DFT results

Compound & Space group & System & Method & Remark & Result & experimental value \\
\hline
TaTi$_2$SiC$_4$ & P3m1 & uniaxially strained by -2.4% along [0001] & MACE-MPA-0 (machine-learned potential) & without LO-TO splitting & highest zone-center phonon frequency 597 cm⁻¹ & - \\
Mg$_3$Rh$_3$In intermetallic & R$\bar{3}$m & - & MS0 & - & density of states within about 0.2 eV of the Fermi level 0.284 states/eV per atom & - \\
Mg$_3$PCl$_3$ & Pm$\bar{3}$m & - & BEEF-vdW & - & shear modulus (Hill average) 35.98 GPa; Young's modulus (Hill average) 87.76 GPa; elastic constant C11 100.1 GPa; elastic constant C12 28.14 GPa; elastic constant C44 35.98 GPa & - \\
AgCNS & R3m & uniaxially strained by +0.5% along [1$\bar{1}$00] & r²SCAN & - & lattice constant a 4.261 Å; lattice constant c 17.42 Å; density 3.031 g/cm³; mean distance to the nearest neighbour 1.545 Å; shortest distance from S to its first shell of neighbours 1.655 Å; longest distance from S to its first shell of neighbours 1.655 Å & unstrained AgCNS (C2/c): density = 4 g/cm³ \\
InGeI2Br & Cm & - & PBEsol & - & hole mass (harmonic mean over directions) 0.526 m_e; shear modulus (Hill average) 8.27 GPa; Young's modulus (Hill average) 20.77 GPa; Poisson's ratio (Hill average) 0.256; longitudinal speed of sound in a polycrystal 2.232 km/s & - \\
MnRuNiGa intermetallic & I$\bar{4}$m2 & - & PBEsol+DMFT & - & largest lasting moment of a d shell in the paramagnet 3.433 μB; largest instantaneous moment of a d shell 3.625 μB & - \\
Mg$_2$ZnSTe$_2$ & Imm2 & - & DD-RSH-CAM & - & calculated smallest direct gap 3.021 eV & - \\
rutile GeO$_2$ & - & applied [001]–[100] shear of +3% & r²SCAN & - & mean distance to the nearest neighbour 1.867 Å; shortest distance from Ge to its first shell of neighbours 1.867 Å; longest distance from Ge to its first shell of neighbours 1.909 Å & - \\
KNiF$_2$Cl$_2$ & P4/mmm & - & PET-OMat-S (machine-learned potential) & without LO-TO splitting & highest zone-center phonon frequency 419 cm⁻¹ & - \\
NiCu$_2$In$_4$ intermetallic & R$\bar{3}$m & - & r²SCAN & - & lowest optical phonon at the zone centre (negative if imaginary) 75.09 cm⁻¹ & - \\
FeAl intermetallic & Imma & at 2 gigapascals & r²SCAN & - & calculated band gap 0.00 eV & FeAl (Pm-3m) at ambient pressure: band gap = 0 eV (metallic, no gap) \\
MgZrIrAl intermetallic & F$\bar{4}$3m & - & SG4 & - & bulk modulus 151 GPa & - \\
Hg3Zn2Te5 & I-4m2 & - & LDA & - & volume 31.2 Å³ per atom & - \\
HfTi$_2$Au intermetallic & P4/mmm & cell parameters taken from HfZr$_2$Au & HSE06 & - & calculated band gap 0.00 eV & - \\
Hf$_2$TeSe$_4$S$_2$ & C2 & - & r²SCAN & - & calculated smallest direct gap 1.935 eV & - \\
CaZn$_2$GaAl intermetallic & I$\bar{4}$m2 & - & MS0 & - & volume 18.8 Å³ per atom & - \\
strontium magnesium copper silicide SrMgCu$_2$Si$_2$ & P$\bar{3}$m1 & - & PET-OMAD-S (machine-learned potential) & - & lowest optical phonon at the zone centre (negative if imaginary) 100.4 cm⁻¹ & - \\
YScS4 & P-1 & - & BEEF-vdW & - & volume 21.6 Å³ per atom & - \\
A7 Sb & - & +1% (11$\bar{2}$0) biaxial strain, out-of-plane dimension fixed & r²SCAN & - & lowest optical phonon at the zone centre (negative if imaginary) 114.1 cm⁻¹ & - \\
ordered Mg$_{0.75}$Hg$_{0.25}$Se & P$\bar{4}$3m & - & PBEsol+D3(BJ) & - & formation energy -0.95 eV per atom & - \\
Zr$_2$VW intermetallic & R$\bar{3}$m & - & MACE-MPA-0 (machine-learned potential) & - & bulk modulus 126 GPa & - \\
tantalum tungsten vanadium carbide Ta$_2$WVC$_4$ & Cmmm & - & HSE06 & - & density of states within about 0.2 eV of the Fermi level 0.370 states/eV per atom & - \\
copper sulfide Cu$_3$S$_2$ & R32 & cell parameters taken from Pd$_3$S$_2$ & rSCAN & - & density of states within about 0.2 eV of the Fermi level 1.047 states/eV per atom & - \\
NbIr$_2$Al intermetallic & Fm$\bar{3}$m & - & PBEsol & - & formation energy -0.51 eV per atom & - \\